Calculated properties

Cu₄ScP₂ (P4₂/mnm, No. 136) was studied in DFT (r2SCAN), where its lattice parameter a equals 7.088 Å, its unit cell dimension c equals 3.701 Å, its theoretical density equals 6.449 g cm⁻³ and its nearest-neighbor distance averaged over all atoms equals 2.346 Å.
Within DFT (r2SCAN), Rb2SnCl4I2 (I4/mmm) is found to have a lattice parameter a of 7.678 Å, a unit cell dimension c of 10.60 Å, a theoretical density of 3.641 g cm⁻³ and a nearest-neighbor distance averaged over all atoms of 2.845 Å.
Sc4ZrFe5 (P4/mmm) (at 6 GPa) was studied in DFT (r2SCAN), where its lattice parameter a equals 3.184 Å, its unit cell dimension c equals 15.07 Å, its theoretical density equals 5.980 g cm⁻³ and its nearest-neighbor distance averaged over all atoms equals 2.682 Å.
Mg₂PbSe₂Te (Immm, No. 71) was studied in hybrid DFT (HSE06), where its lattice parameter a equals 4.065 Å, its cell parameter along the b axis equals 6.116 Å, its unit cell dimension c equals 12.41 Å, its theoretical density equals 5.827 g cm⁻³, its nearest-neighbor distance averaged over all atoms equals 2.783 Å and its shortest center-to-vertex distance in the Mg coordination polyhedron equals 2.659 Å.
Cs2InSb (P21/m) was studied in hybrid DFT (HSE06), where its lattice parameter a equals 7.901 Å, its cell parameter along the b axis equals 4.665 Å, its unit cell dimension c equals 11.40 Å, its theoretical density equals 4.171 g cm⁻³, its nearest-neighbor distance averaged over all atoms equals 3.426 Å and its lattice angle β of the conventional cell equals 107.8 degrees.
MoReNb₄ (Cmmm, No. 65) (3 GPa) was studied in DFT (r2SCAN), where its lattice parameter a equals 4.533 Å, its cell parameter along the b axis equals 9.747 Å, its unit cell dimension c equals 4.536 Å, its theoretical density equals 10.83 g cm⁻³, its nearest-neighbor distance averaged over all atoms equals 2.756 Å and its shortest center-to-vertex distance in the Mo coordination polyhedron equals 2.755 Å.
Ti₂HfN₃ (C2/m, No. 12) was studied in DFT (r2SCAN), where its lattice parameter a equals 9.715 Å, its cell parameter along the b axis equals 4.348 Å, its unit cell dimension c equals 6.160 Å, its theoretical density equals 8.498 g cm⁻³, its nearest-neighbor distance averaged over all atoms equals 2.118 Å and its lattice angle β of the conventional cell equals 108.2 degrees.
rock-salt SnTe was studied in DFT (r2SCAN), where its lattice parameter a equals 6.376 Å, its theoretical density equals 6.313 g cm⁻³, its nearest-neighbor distance averaged over all atoms equals 3.188 Å, its shortest center-to-vertex distance in the Te coordination polyhedron equals 3.188 Å and its distance from tellurium to the furthest atom in its first coordination sphere equals 3.188 Å. In the lab, it shows a = 6.314 Å and a density of 6.48 g/cm³.
GaRuCl₆ (R-3, No. 148) (under biaxial strain of -3% in the (0001) plane) was studied in hybrid DFT (HSE06), where its lattice parameter a equals 5.842 Å, its unit cell dimension c equals 16.38 Å, its theoretical density equals 3.947 g cm⁻³, its nearest-neighbor distance averaged over all atoms equals 2.361 Å, its shortest center-to-vertex distance in the Ga coordination polyhedron equals 2.382 Å and its distance from gallium to the furthest atom in its first coordination sphere equals 2.382 Å.
VNbTi₂O₈ (P2/m, No. 10) was studied in DFT (PBEsol), where its lattice parameter a equals 4.621 Å, its cell parameter along the b axis equals 2.967 Å, its unit cell dimension c equals 9.307 Å, its theoretical density equals 4.783 g cm⁻³, its nearest-neighbor distance averaged over all atoms equals 1.933 Å and its lattice angle β of the conventional cell equals 90.86 degrees.
U2Ni3Al (P63/mmc) (+2.4% uniaxial strain along [11-20]) was studied in DFT (PBEsol), where its lattice parameter a equals 5.146 Å, its unit cell dimension c equals 7.573 Å, its theoretical density equals 12.79 g cm⁻³, its nearest-neighbor distance averaged over all atoms equals 2.503 Å, its shortest center-to-vertex distance in the U coordination polyhedron equals 2.626 Å and its distance from uranium to the furthest atom in its first coordination sphere equals 3.262 Å.
Within DFT (r2SCAN), TaTi₄C₅ (I4/m, No. 87) (5 GPa) is found to have a lattice parameter a of 6.849 Å, a unit cell dimension c of 4.335 Å, a theoretical density of 7.063 g cm⁻³, a nearest-neighbor distance averaged over all atoms of 2.150 Å, a shortest center-to-vertex distance in the Ti coordination polyhedron of 2.146 Å and a distance from titanium to the furthest atom in its first coordination sphere of 2.177 Å.